Simulation summary

LaRh2As2 in P4/nmm, #129, +1.5% biaxial strain in the (001) plane by DFT (LDA) → density of states within about 0.2 eV of the Fermi level 0.765 states/eV per atom
CsCl-type ZnY by DFT-PBE → density 5.593 g/cm³, mean distance to the nearest neighbour 3.099 Å, lattice constant a 3.578 Å, mean distance from the Zn site to its 8 nearest neighbours 3.099 Å; vs measured: a = 3.578 Å (diffraction)